According to perturbation theory (r2SCAN), columbite-type ZnV2O6 has an ε_∞ (AMSET input) of 6.6.

When Ga0.25Al0.75As (alloy, F-43m) is measured, the refractive index is 3.027 (film, at 1550 nm, m-line grating coupling). According to HSEsol, of the electrons alone, at long wavelengths, ordered Ga0.25Al0.75As in P-43m, no. 215 has a refractive index anisotropy (Δn) of 0.000 and a RI of 2.970.

When Ni3Al (Pm-3m) is measured, the saturation moment per atom is 0.0563 μB (magnetization measurement). At the DFT-r2SCAN level, γ′-Ni3Al in Pm-3m, no. 221 shows a net spin moment of 0.2 Bohr magnetons per atom.

According to DFT-r2SCAN, CuHg2GaS4 in I-42m, no. 121 has a calculated minimum direct energy gap of 0.25 eV.

According to DFT-HSE06, CaBiTaO5 in Pbca, no. 61 has a calculated minimum direct energy gap of 4.36 eV.

According to PBEsol+DMFT at 600 K with no U on the anions, paramagnetic, at long wavelengths, Co2P2O7 in P21/c, no. 14 has a long-wavelength refractive index from DMFT of 1.765.

At the DFT-r2SCAN level, GdNpTe4 in Imm2, no. 44 shows a modulus of elasticity in shear of 27 GPa and a Young modulus of 68 GPa.

At the r2SCAN+rVV10 level, Cu2ZnSiTeSe3 in P1 shows an enthalpy of formation of -0.4 eV/atom.

According to DFT-HSE06, Mg6GeO8 in Fm-3m, no. 225 has a calculated VBM–CBM gap of 6.2 eV.

According to Boltzmann equation in r2SCAN+U, double perovskite Sr2FeSbO6 in P21/c, no. 14 (temperature: 300) (remark: without scattering by spins) has a κ_l,avg at T = 300 K from r²SCAN+U of 2.96 W m-1 K-1, a κ_lat along the lowest-conductivity axis (T = 300 K, BTE, r²SCAN+U) of 2.55 W m-1 K-1 and a κ_L,max/κ_L,min at 300 K from the r²SCAN+U phonon BTE of 1.32.

According to DFT-r2SCAN, Y2FeCrO6 in P21/c has a net spin moment of 0.2 Bohr magnetons per atom.

At the DFT-r2SCAN level, wurtzite MgTe shows an incompressibility of 37 GPa.

According to DFT-r2SCAN, BaAg2F4 in I41/a, no. 88 has an enthalpy of formation of -2.4 eV/atom.

At the AMSET without the carriers' screening of phonons (r2SCAN's bands fitted to HSE06's, with spin-orbit coupling) level, LiZn2GaS4 in I-42m shows a polar optical phonon (POP) fraction of intrinsic hole scattering at 600 K of 95 %, a best-to-worst-axis S²σ ratio at 600 K from AMSET, at the hole concentration that maximises the best-axis S²σ of 1.0, a (S²σ)_max for hole doping along the highest-PF axis (AMSET, T = 600 K) of 14.3 μW/(cm K²), a p-type conductivity at p = 10¹⁹ cm⁻³ and 600 K (AMSET) of 10 S/cm and a hole mobility at p = 10¹⁹ cm⁻³ and 600 K (AMSET) of 6 cm² V⁻¹ s⁻¹.

At the Boltzmann equation in PET-MAD, on a structure that the potential relaxed and DFT didn't level, BaSe in Fm-3m, no. 225 (temperature: 300) shows a directionally averaged lattice contribution to the thermal conductivity at 300 K (MLFF + BTE) of 8.88 W m-1 K-1, a lattice thermal conductivity (LTC) along the highest-LTC direction, MLFF-based BTE, 300 K of 8.88 W m-1 K-1, a κ_L along the lowest-κ direction at 300 K (MLIP, BTE) of 8.88 W m-1 K-1, a max-to-min anisotropy ratio of the phonon thermal conductivity at 300 K from BTE calculations with a machine-learned force field of 1.00, a mean phonon thermal conductivity κ_ph at 300 K for isotopically pure material (Boltzmann transport, machine-learned force field) of 9.09 W m-1 K-1 and a phonon ⟨Γ/ω⟩ at 300 K (MLIP, BTE) of 1.27 %.

At the DFT-r2SCAN level, MoAl3 in Immm shows a D_calc of 4.91 g/cm^3, an E_compound − E_competing phases of 44 meV per atom, an E_coh per atom of 4.41 eV/atom and an electronic density of states at the Fermi level N(E_F) of 0.33 per eV per atom.

At the HSE06 with spin-orbit coupling where it matters, averaged at 300 K, over all directions level, AgRhS2 in R-3m, no. 166 shows a ⟨m_h*⟩ (HSE06) of 1.84 m₀.

Experiment gives NaBa2ReO6 (Fm-3m) a volume of 14.18 Å³/atom (diffraction). According to DFT-r2SCAN, double perovskite NaBa2ReO6 has a cell volume per atom of 14 Å3/atom.

According to DFT-r2SCAN, the (301) surface plane of W2Mo3Si3 in Ibam, no. 72 has a surface energy per unit area of 2.7 J/m^2.

According to r2SCAN with independent particles and HSE06's gap, at 589 nm, CdTi(BO3)2 in R-3 has an optical birefringence at λ = 589 nm (provided ħω is below the direct bandgap) of 0.106 and a sub-direct-gap refractive index n(589 nm) of 2.02.

At the DFT-HSE06 level, O'3-NaNiO2 in C2/m (temperature: 300) (remark: without scattering by spins) shows a κ_ph at 300 K along the most thermally conductive direction, from the BTE at the HSE06 level of 33.36 W m-1 K-1, an orientation-averaged phonon thermal conductivity at 300 K excluding phonon-isotope scattering (BTE with the HSE06 hybrid functional) of 17.82 W m-1 K-1, a lattice thermal conductivity along the a axis at 300 K from the Boltzmann transport equation with HSE06 of 11.59 W m-1 K-1, a lattice thermal conductivity along the b axis at 300 K from the Boltzmann transport equation with HSE06 of 33.36 W m-1 K-1 and a c-axis lattice thermal conductivity at 300 K from the Boltzmann transport equation with HSE06 of 7.75 W m-1 K-1.

According to anisotropic Eliashberg theory in r2SCAN, ZrZnAl2 in P4/mmm, no. 123 has a superconducting transition temperature from anisotropic Eliashberg theory in r2SCAN, including any correction for spin-orbit coupling of 0.0 K.

According to r2SCAN+U, Li4GaCr3O8 in P2/m, no. 10 has a cell volume per atom of 9 Å3/atom.

At the DFT-r2SCAN level, Hf5ZrN5 in C2/m, no. 12 shows a D_calc of 12.54 g/cm^3, an E_compound − E_competing phases of 48 meV per atom, an E_coh per atom of 7.38 eV/atom and an electronic density of states at the Fermi level N(E_F) of 0.31 per eV per atom.